First-principles data

When ordered MgCo5As1.5P0.5 [C2] is calculated with HSE06 (remark: doubtful: it relaxed to a cell whose proportions differ from the given one's by over 8%), the formation energy is -0.27 eV per atom.

When PtLa4Se3 [Cmmm] (-0.5% uniaxial strain along [010]) is calculated with PBEsol, the calculated band gap is 0.00 eV.

When CSe2 (carbon diselenide) [R-3c] (at 1 GPa) is calculated with LC-ωPBE, the calculated smallest direct gap is 7.754 eV.

When SnSi8C [R3m] (-2.4% uniaxial strain along [11-20], other dimensions held) is calculated with HSE06, the density of states within about 0.2 eV of the Fermi level is 0.098 states/eV per atom, the energy relative to the unstrained cell is 4.942 meV/atom and the uniaxial stress, positive in tension is -3.687 GPa.

When orthorhombic zinc germanium dinitride (+0.75% uniaxial strain along [100]) is calculated with PBEsol, the volume is 11.4 Å³ per atom. Experiment gives unstrained ZnGeN2 (Pna21) a volume of 11.40 Å³/atom (diffraction).

When IrCa2O4 [I4/mmm] is calculated with r²SCAN, the density is 6.277 g/cm³, the mean distance to the nearest neighbour is 2.033 Å, the lattice constant a is 3.856 Å, the lattice constant c is 11.97 Å and the mean distance from the Ca site to its 9 nearest neighbours is 2.622 Å.

When NbMn2B4 [Immm] is calculated with r²SCAN (remark: doubtful: it includes the strain energy of another functional's geometry), the formation energy is -0.60 eV per atom.

When Hf3Ru4Zn [R-3m] (+3% biaxial strain in the (0001) plane, other dimensions held) is calculated with HSE06, the density of states within about 0.2 eV of the Fermi level is 0.371 states/eV per atom, the energy relative to the unstrained cell is 39.30 meV/atom and the mean in-plane stress, positive in tension is 12.32 GPa.

We ran rev-vdW-DF2 on TiNBr (titanium nitride bromide) [R-3m] (+1.5% biaxial strain in the (0001) plane) and found that its hole mass (harmonic mean over directions) is 1.304 m_e, its energy relative to the unstrained cell is 4.657 meV/atom and its mean in-plane stress, positive in tension is 3.061 GPa.

When In2Ga2GeO8 [C2/m] (-2% biaxial strain in the (001) plane) is calculated with r²SCAN (remark: doubtful), the hole mass (harmonic mean over directions) is 4.250 m_e.

When Ni4Pd2FeMn [Pmm2] is calculated with r²SCAN, the magnetic moment is 1.31 μB per atom.

When NiZr2HfSi4 [Pm] (-2.25% biaxial strain in the (010) plane) is calculated with MACE-MPA-0 (machine-learned potential), the volume is 15.9 Å³ per atom.

We ran SevenNet-l3i5 (machine-learned potential) on ordered Sr0.5Ca1.5ZrS2Te2 [Amm2] and found that its formation energy is -1.53 eV per atom.

We ran rMS-RPBEl on ZnPtSr2 [R3m] and found that its calculated band gap is 0.00 eV.

When CuPt2Co3 [C2/m] is calculated with optPBE-vdW, the magnetic moment is 0.95 μB per atom.

When MgBi2O6 [P42/mnm] (+3% uniaxial strain along [110]) is calculated with B3PW91, the calculated smallest direct gap is 1.260 eV. Experimentally, unstrained MgBi2O6 (P42/mnm) has a band gap of 1.8 eV (powder, optical band gap).